PBE run on Hf3Si2 [P4/mbm, tetragonal] finished: energy of formation = -0.79 eV per atom
PBEsol run on Re2O7 [P2_12_12_1, orthorhombic] finished: energy of formation = -1.56 eV per atom [experiment: formation enthalpy = -1240 kJ/mol]
SCAN run on Na2CdGe2Se6 [Cc, monoclinic] finished: energy of formation = -0.69 eV per atom
r2SCAN run on A-type La2O3 finished: energy of formation = -3.70 eV per atom [experiment: formation enthalpy = -1793 kJ/mol (298 K, combustion calorimetry)]
PBE0 run on mullite-type Bi2Ga4O9 finished: energy of formation = -1.72 eV per atom
r²SCAN+D3 run on skutterudite RhSb3 finished: energy of formation = -0.44 eV per atom [experiment: formation enthalpy = -140 kJ/mol (give or take 0.022, by direct synthesis calorimetry)]
rVV10 run on rock-salt BaTe [Fm-3m] finished: energy of formation = -1.82 eV per atom [experiment: formation enthalpy = -64.4 kcal/mol (298 K)]
BEEF-vdW run on monoclinic ZnWO4 finished: energy of formation = -1.94 eV per atom [experiment: formation enthalpy = -293 kcal/mol (298 K)]